r2SCAN meta-GGA gives Ti₅Rh (space group No. 65) a Ti 3d PDOS at EF (states/eV/Ti atom) of 0.80 and a Rh 4d PDOS at EF (states/eV/Rh atom) of 0.25.
r2SCAN+U gives Sr2Fe(BO3)2 (space group C2/m) a magnetization M of 0.0 μB/atom.
r2SCAN meta-GGA predicts that HfTi₂N₃ (space group No. 71) has a per-atom electron population of the occupied Hf(5d) states of 2.3, a DOS-weighted average of E − EF over occupied Hf 5d states of -5.11 eV, a per-atom electron population of the occupied Ti(3d) states of 2.5, a DOS-weighted average of E − EF over occupied Ti 3d states of -3.71 eV, a per-atom electron population of the occupied N(2p) states of 4.2 and a DOS-weighted average of E − EF over occupied N 2p states of -5.55 eV.
r2SCAN+U predicts that Ho₂CuB₄O₁₀ (space group No. 14) has a mean atomic volume of 9 Å^3/atom. As measured, it has a volume of 9.08 Å³/atom (diffraction).
r2SCAN meta-GGA gives Ti₂Cu₂In (space group No. 127) a maximum local spin magnetic moment μ_spin within a sphere of 0.47 μB and an energy change from the most favourable altermagnetic order to the most favourable competing order of -3.6 meV per magnetic atom.
r2SCAN+SOC gives SrCaFeNbO6 (space group F-43m) a magnetocrystalline anisotropy K of -0.067 MJ/m³ and a magnetic anisotropy energy (MAE) of -0.052 meV per magnetic atom.
r2SCAN meta-GGA predicts that anhydrous calcium tartrate (CaH₄C₄O₆) (space group No. 20) has a band gap pressure coefficient of -8.4 meV/GPa, a computed ∂Eg/∂(ln V) of 0.44 eV, a computed change in the smallest direct energy gap per unit volumetric strain of 0.11 eV and a bulk modulus −V(∂P/∂V) of 52.5 GPa.
r2SCAN meta-GGA predicts that MgZn₃Al₃ (space group No. 176) has an unscreened plasma frequency of 7.60 eV, a root-mean-square Fermi velocity of 10.3 ×10⁵ m/s, a product of resistivity and mean free path of 9.38 ×10⁻¹⁶ Ω m², a lowest free-carrier plasma energy of 7.35 eV, a maximum Drude plasma frequency of 8.09 eV and a resistivity–mean free path product along the best axis of 8.29 ×10⁻¹⁶ Ω m².
HSE06 hybrid DFT predicts that NaCdInBr₆ (space group No. 149) has a computed Eg (direct) of 3.59 eV, a computed band gap including spin-orbit coupling of 3.41 eV and a computed min. direct gap (incl. SOC) of 3.47 eV.
r2SCAN+rVV10 predicts that KTlBr₄ (space group No. 52) has an electron effective mass for density of states calculations of 0.44 m_0, an effective density of states in the conduction band at 300 K of 7.4e+18 cm⁻³, an energy separation to the next conduction band of 0.11 eV, an effective hole mass of 3.5 m_0, a valence-band density-of-states effective mass of 4.6 m_0 and an effective density of states in the valence band at 300 K of 2.5e+20 cm⁻³.
r2SCAN meta-GGA gives Ba₂Pd₃In₆ (space group No. 189) (remark: metallic, and in good metals electrons carry most of the heat) a Pugh's ductility index (B/G) of 2.98, a vl of 3.30 km/s, a S-wave velocity VS of 1.59 km/s, an average sound velocity of 1.79 km/s, a TD of 179 K and a minimum lattice thermal conductivity of 0.41 W/mK.
r2SCAN+rVV10 gives BiInS₂ (space group No. 11) a computed min. direct gap (incl. SOC) of 0.50 eV.
r2SCAN+rVV10 predicts that AgBi2F12 (space group P-1) has an elastic modulus c24 of 3.3 GPa, an elastic modulus c25 of -1.0 GPa, an elastic modulus c26 of 2.3 GPa, an elastic modulus c34 of 0.7 GPa, an elastic modulus c35 of -2.9 GPa and an elastic modulus c36 of -2.0 GPa.
r2SCAN meta-GGA predicts that TaW₂Mo₈ (space group No. 12) has an imaginary part of the interband dielectric function at 3 eV of 24 and an imaginary part of the interband dielectric function at 5 eV of 23.
r2SCAN+rVV10 predicts that Sn₃S₂I₂ (space group No. 12) has a formation energy from the elements of -0.5 eV per atom.
r2SCAN+rVV10 predicts that K₂ThCl₆ (space group No. 14) has a ⟨q_Bader⟩(K) of 0.87 e, a ⟨q_Bader⟩(Th) of 2.60 e and a ⟨q_Bader⟩(Cl) of -0.72 e.